| Crystal | Symmetry | Case | Functional | Remark | Result | experimental value |
|---|---|---|---|---|---|---|
| Te-I | - | +2% biaxial strain in the (0001) plane, other dimensions held | r²SCAN+D4 | without LO-TO splitting | highest zone-center phonon frequency 141 cm⁻¹ | unstrained Te (P3221): highest zone-centre phonon 141 cm⁻¹ (Raman at room temperature) |
| monoclinic ZrWSi₄ | P2 | - | MACE-MPA-0 (machine-learned potential) | - | bulk modulus 197 GPa | - |
| hexagonal Ti₃V₂Ge₃ | P6₃/mcm | -0.8% uniaxial strain along [0001] | DFT-PBE | - | theoretical band gap 0.0 eV | - |
| trigonal NiCoPd | P3m1 | - | SevenNet-0 (machine-learned potential) | - | lowest optical phonon at the zone centre (negative if imaginary) 73.32 cm⁻¹ | - |
| chalcopyrite CuAlS2 | I-42d | - | DFT-PBE | - | theoretical smallest direct gap 1.624 eV | band gap 3.49 eV (300 K, optical) |
| CdZnO2 | P3m1 | -1.2% biaxial strain in the (0001) plane | DFT-PBEsol | without LO-TO splitting | highest zone-center phonon frequency 548 cm⁻¹ | - |
| tetragonal Sr₂IrO₄ | I4/mmm | on the lattice of Sr2HfO4 | DFT (LDA) | - | theoretical band gap 0.0 eV | unstrained Sr2IrO4 (layered perovskite, K2NiF4 type, I41/acd): band gap 0.7 eV (77 K, scanning tunnelling spectroscopy) |
| monoclinic CoZn₂Sb₂O₈ | C2/c | - | PBE+U | - | volume 12 Å³ per atom | - |
| trigonal WMoS₃Se | P3m1 | -2% biaxial strain in the (0001) plane | PBE+D3(BJ) | - | lattice constant a 3.116 Å; lattice constant c 24.71 Å; density 7.273 g/cm³; mean distance to the nearest neighbour 2.423 Å; shortest distance from W to its first shell of neighbours 2.400 Å; longest distance from W to its first shell of neighbours 2.401 Å | - |
| monoclinic InGaO₃ | C2/m | on the lattice of InAlO3 | TPSS | - | theoretical band gap 1.8 eV | unstrained InGaO3 (β-Ga2O3 type, C2/m): band gap 3.3 eV (approximate) |
| HgZnSTe | P3m1 | at 1.5 GPa | Stillinger-Weber (force field) | without LO-TO splitting | highest zone-center phonon frequency 423 cm⁻¹ | - |
| tetragonal BaPbO₂S | P4/mmm | - | DFT-PBE | - | density 6.612 g/cm³; mean distance to the nearest neighbour 2.478 Å; lattice constant a 4.428 Å; lattice constant c 5.233 Å; mean distance from the Pb site to its 4 nearest neighbours 2.214 Å | - |
| rhombohedral LuAlO₃ | R32 | - | DFT-PBE | - | lowest optical phonon at the zone centre (negative if imaginary) 135.2 cm⁻¹ | - |
| tetragonal ordered Hf₀.₂₅Zr₀.₇₅O₂ | P4̄2m | -1% biaxial strain in the (001) plane | DFT-PBEsol | - | lowest optical phonon at the zone centre (negative if imaginary) 103.1 cm⁻¹; mean electronic relative permittivity 5.472; long-wavelength refractive index (mean over directions) 2.339; birefringence (extraordinary less ordinary index) -0.096 | - |
| CrTaSe4 | - | sheet | DFT-r2SCAN | - | work function 5.2 eV | - |
| monoclinic InCu₇O₄ | C2/m | -0.5% uniaxial strain along [001] | DFT (LDA) | - | mean electron effective mass 0.22 electron masses | - |